Computed values

Compound	Symmetry	System	Functional	Remark	Result	expt.
Sc2Se3	R-3c	-	AM05	-	E_form -1.72 eV atom⁻¹	-
IrNi5	Cmmm	-	SevenNet-l3i5 (machine-learned potential)	-	modulus of rigidity (Hill average) 91.86 GPa; modulus of elasticity (Hill average) 244.7 GPa; Poisson's ratio (Voigt–Reuss–Hill average) 0.332; longitudinal wave speed cL in a polycrystal 5.567 km/s; transverse sound velocity vt of the polycrystalline aggregate 2.791 km/s; ΘD (elastic) 414.1 K	-
Nb2PtAl3	Cmmm	-	TM	-	theoretical energy band gap 0.00 eV	-
LiFeF4	Cmmm	+1.6% uniaxial strain along [100], other dimensions held	LDA+U	-	net magnetic moment μ 0.00 μB/atom	-
Sr2ZnO2I2	C2/m	-	DFT-PBEsol	-	theoretical energy band gap 3.23 eV	-
ordered Cs0.5K0.5InO	Cm	-	HISS	-	theoretical energy band gap 1.41 eV	-
TaNi6Sn	P4/mmm	on the lattice of TaPt6Sn	DFT-PBEsol	-	lowest optical-branch frequency at the BZ center (negative for an imaginary mode) -46.80 cm^-1	-
BaCdB2O5	C2	-	SevenNet-0 (machine-learned potential)	-	bulk modulus K 44 GPa	-
Na2ScInBr6	R3	-	PET-MAD-S 1.6 (machine-learned potential)	without LO-TO splitting	maximum zone-center phonon frequency (no LO-TO splitting) 233 cm^-1	-
CsRbLiRhBr6	P3m1	+1.5% biaxial strain in the (11-20) plane	DFT-r2SCAN	-	theoretical energy band gap 1.79 eV	-
ordered Sr0.5Ca0.5PbO3	Pmc21	-	SevenNet-0 (machine-learned potential)	-	modulus of rigidity (Hill average) 43.80 GPa; modulus of elasticity (Hill average) 114.9 GPa; Poisson's ratio (Voigt–Reuss–Hill average) 0.312; longitudinal wave speed cL in a polycrystal 4.731 km/s; transverse sound velocity vt of the polycrystalline aggregate 2.475 km/s; ΘD (elastic) 335.6 K	-
AuO2F6	P-1	-	vdW-DF-C09	-	average volume per atom 12.5 Å³ per atom	volume 13.27 Å³/atom (diffraction)
Sr2NiAl2Ga	P-6m2	on the lattice of Sr2PdAl2Ga	PBEsol+DMFT	-	largest persistent d-electron local moment in the paramagnet 0.066 μB; largest instantaneous d-shell magnetic moment 0.957 μB; mass enhancement factor 1.103	-
BeLi2Br4	I-42m	-	AFQMC	-	atomization energy per atom 3.315 eV atom⁻¹	-
In5AlAs6	R3	-	SevenNet-0 (machine-learned potential)	-	lowest optical-branch frequency at the BZ center (negative for an imaginary mode) 50.18 cm^-1	-
Y2La4Pd3Pt3	I4/mmm	-	TM	doubtful: it includes the strain energy of another functional's geometry	E_form -0.82 eV atom⁻¹	-